Simulation summary

- Al1 Mo1 W4 in P4/mmm: HSE06 bulk modulus 278 GPa
- Ba1 Sn2 in Fd-3m: r²SCAN volume 32.1 Å³ per atom; vs experiment: Ba1 Sn2 (P-3m1): volume 34.65 Å³/atom (293 K, diffraction)